First-principles data

Mn3Ta2O8 [I41/a] | DFT-r2SCAN | ΔEf -2.58 eV atom⁻¹
orthorhombic CaCl₂ [Pnnm, orthorhombic] | BLYP | ΔEf -2.55 eV atom⁻¹ [measured: formation enthalpy = -795.7 kJ/mol (298 K, experimental value from the JANAF tables)]
cubic TlI | r2SCAN, corrected for spin-orbit coupling | ΔEf -0.65 eV atom⁻¹ [measured: TlI (Cmcm): formation enthalpy = -124.3 kJ/mol (298 K)]
defect chalcopyrite HgGa₂Se₄ | AM05 | ΔEf -0.51 eV atom⁻¹
Ba3Er2P4S16 [Pbcn] | optB86b-vdW | ΔEf -1.25 eV atom⁻¹
C15 ZrFe₂ [Fd-3m, cubic] | PBE0 | ΔEf -0.15 eV atom⁻¹ [measured: formation enthalpy = -75 kJ/mol, or -0.2591 eV/atom (298.15 K, value recommended from a review of earlier thermodynamic measurements)]
C15 ScAl₂ [Fd-3m, cubic] | rev-vdW-DF2 | ΔEf -0.49 eV atom⁻¹ [measured: formation enthalpy = -141.6 kJ/mol (reaction calorimetry)]
V₂GeC [P6₃/mmc, hexagonal] | DFT-PBE | ΔEf -0.50 eV atom⁻¹
L21 Fe₂MnSi | r2SCAN0 | ΔEf 0.04 eV atom⁻¹
dimorphite (As₄S₃) | HSEsol | ΔEf -0.12 eV atom⁻¹
alpha-ThC₂ [C2/c, monoclinic], r²SCAN-relaxed geometry | RPA | ΔEf -0.26 eV atom⁻¹ [measured: formation enthalpy = -117.2 kJ/mol (monoclinic, 298 K)]
Na₂SO₃ [P-3, trigonal] | DFT-PBE | ΔEf -1.66 eV atom⁻¹ [measured: formation enthalpy = -1091 kJ/mol (298 K)]